DFT results

Li4Sr3CaGa3AlN8 [Pm] by a fit to the RPA's screening (on r²SCAN's bands) -> inverse screening radius 1.33 Å⁻¹
WSr$_2$O$_5$ [P2$_1$/c] by HSE06 -> atomic volume 17.8 Å3/atom
NpSrO$_4$ [Cmmm] by r2SCAN -> B$_0$ 103 GPa
Al$_4$Sc$_6$N$_3$ [P4/mmm] by r2SCAN -> atomic volume 15.4 Å3/atom
YC7 [C2/m], (001) surface by r²SCAN+D4 -> work function Φ 3.31 eV
AlMn$_4$Cu$_7$CaGe$_3$Se$_{16}$ [P1] by HSE06 -> max. atomic moment 4.42 μ_B, magnetisation μ$_{0M}$ 0.00 T
Pt$_2$Se$_3$ [R-3m] by r²SCAN+rVV10 -> atomic volume 20.2 Å3/atom
AlTiIr$_2$ [I4/mmm] by r2SCAN -> crystal density 13.33 g/cm³, E$_{compound}$ − E$_{competing}$ phases 73 meV/atom, atomisation energy per atom 6.64 eV atom⁻¹, density of states at the Fermi energy 0.58 per eV per atom
Pd$_2$CsAs$_2$ [Pnma] by r2SCAN -> magnetic moment per atom 0.00 μB per atom
SnCu$_3$ [Pm-3m] by r2SCAN -> G 46 GPa, modulus of elasticity 122 GPa [experiment: SnCu3 (Pmmn): shear modulus 41.69 GPa (293 K, from Young's modulus and Poisson's ratio measured in compression); SnCu3 (phase not stated): Young's modulus 134 GPa]
Sc3SbS3 [I4132], (100) surface by r2SCAN -> E$_{surf}$ 0.48 J/m2
Ce2Be17 [R-3m] by r2SCAN -> formation energy -0.07 eV atom⁻¹
B$_2$O$_3$ [R-3] by HSE06 -> calculated band gap 6.40 eV [experiment: B2O3 (amorphous): optical gap 7.2 eV]
Sr$_9$Tl$_5$NaO$_{12}$ [P31m] by the study of doping limits (r²SCAN+rVV10, against HSE06's band edges) -> p-type pinning energy relative to the VBM 0.62 eV, upper limit of the Fermi level under n-type doping, measured down from the CBM 1.02 eV, lesser of the p-type doping limit above E$_V$ and the n-type doping limit below E$_C$ 0.62 eV
MnCs$_2$Se$_2$ [Ibam] by r²SCAN+rVV10 -> formation energy -1.26 eV atom⁻¹
Fe3CrO6 [I-4m2] by r²SCAN+U -> atomic volume 10.9 Å3/atom
FeMgLaSrO$_5$ [P4mm] by HSE06 -> max. atomic moment 3.75 μ_B, magnetisation μ$_{0M}$ 0.00 T, energy by which FM order is favored over the best competing order -165 meV per magnetic atom
ScNaTe$_2$ [R-3m], start: r²SCAN by G0W0 from r²SCAN -> smallest vertical quasi-particle gap at the G₀W₀ level with an r²SCAN reference 2.63 eV, minimum direct gap minus fundamental gap from G0W0 on top of r2SCAN 0.62 eV
Nb$_5$Ru$_3$O$_{16}$ [Cmm2] by r2SCAN -> formation energy -2.32 eV atom⁻¹
Li6BaCa3P2N8 [P-3m1], (10-11) surface by r2SCAN (remark: perhaps lowered by a distortion) -> E$_{surf}$ 0.80 J/m2
β-GaS [P63/mmc] by r2SCAN -> crystal density 3.74 g/cm³ [experiment: density 3.86 g/cm³ (hexagonal (lamellar))]
PtCu$_{16}$Si$_7$O$_{24}$ [Pm] by B3LYP (remark: the magnetic order is undecided) -> max. atomic moment 0.44 μ_B, magnetisation μ$_{0M}$ 0.03 T
Pt$_7$Si$_2$Bi [I4/mmm] by r2SCAN -> B$_0$ 199 GPa
Sr3SnSeS3 [Cm], (010) surface by r2SCAN -> E$_{surf}$ 0.51 J/m2